First-principles data

[DFT (r2SCAN)] GaZr2 (I4/mcm, tetragonal): cell volume per atom = 20.3 Å3/atom [observed: volume 20.39 Å³/atom (diffraction)]
[r2SCAN+rVV10] Au3Rb7O2 (I4/mmm, tetragonal): cell volume per atom = 34.1 Å3/atom
[r2SCAN+rVV10] SnCsICl2 (Pmc2_1, orthorhombic): cell volume per atom = 38.2 Å3/atom
[r2SCAN+rVV10] KF2 (I4/mmm): cell volume per atom = 16.8 Å3/atom
[r2SCAN+rVV10] AuSiP (P6_3mc, hexagonal): cell volume per atom = 20.1 Å3/atom
[DFT (r2SCAN)] Au2GeS3 (Cmc21): cell volume per atom = 23.9 Å3/atom
[DFT (r2SCAN)] AlTi3H (Pm-3m, cubic): cell volume per atom = 13.5 Å3/atom
[r2SCAN+rVV10] CsRbSn2Br6 (Amm2): cell volume per atom = 37.4 Å3/atom
[DFT (r2SCAN)] NiY3 (Cmcm, orthorhombic): cell volume per atom = 26.9 Å3/atom
[DFT (r2SCAN)] Sr2GeTeSe3 (Ama2, orthorhombic): cell volume per atom = 31.9 Å3/atom
[DFT (r2SCAN)] Ni2Th2La (R-3m, rhombohedral): cell volume per atom = 26.8 Å3/atom
[DFT (PBEsol)] RbBiTi2O6 (R3): cell volume per atom = 12.6 Å3/atom
[r2SCAN+rVV10] HCN (Imm2, orthorhombic): cell volume per atom = 12.5 Å3/atom
[DFT (PBEsol)] LaRh3Al2 (P6/mmm): cell volume per atom = 17.1 Å3/atom
[DFT (r2SCAN)] W7Ba5K4O28 (P-4, tetragonal): cell volume per atom = 17.7 Å3/atom
[PBE0] PbSi3O8 (Immm): cell volume per atom = 9.2 Å3/atom
[DFT (r2SCAN)] AuBiO3 (Pnma, orthorhombic): cell volume per atom = 16.3 Å3/atom
[DFT (r2SCAN)] TlAu(CN)4 (C2/m): cell volume per atom = 20.8 Å3/atom
[r2SCAN+rVV10] GeSe (Cmcm, orthorhombic): cell volume per atom = 22.7 Å3/atom [observed: GeSe (Pnma): volume 22.57 Å³/atom (diffraction)]
[rev-vdW-DF2] antifluorite Na2O: cell volume per atom = 14.2 Å3/atom [observed: volume 14.25 Å³/atom (diffraction)]
[vdW-DF-cx] Nb2S2BrCl (P3m1): cell volume per atom = 19.7 Å3/atom
[r2SCAN+rVV10] LaSiH (Cmcm): cell volume per atom = 17.9 Å3/atom
[DFT (r2SCAN)] AlLi3GeO5 (C2/c, monoclinic): cell volume per atom = 8.1 Å3/atom
[r2SCAN+rVV10] perovskite CaZrS3 (Pnma): cell volume per atom = 22.0 Å3/atom
[DFT (r2SCAN)] NiCN2 (P6_3/mmc, hexagonal): cell volume per atom = 9.8 Å3/atom [observed: volume 9.98 Å³/atom (293 K, diffraction)]
[r2SCAN+rVV10] TiPb2O4 (Imm2, orthorhombic): cell volume per atom = 15.4 Å3/atom
[DFT (r2SCAN)] ReWC (P6_3mc, hexagonal): cell volume per atom = 12.0 Å3/atom
[vdW-DF-cx] AuPt3Li4H4 (P4/mmm, tetragonal): cell volume per atom = 9.9 Å3/atom
[DFT (r2SCAN)] BaLu2S4 (P2/m): cell volume per atom = 27.7 Å3/atom [observed: BaLu2S4 (Pnma): volume 24.44 Å³/atom (293 K, diffraction)]
[DFT (r2SCAN)] Li3Cu2Be (P-3m1): cell volume per atom = 12.2 Å3/atom
[DFT (r2SCAN)] Tl4Sm2Li2Na (I4/mmm, tetragonal): cell volume per atom = 24.8 Å3/atom
[DFT (PBEsol)] YCBr (C2/m): cell volume per atom = 21.7 Å3/atom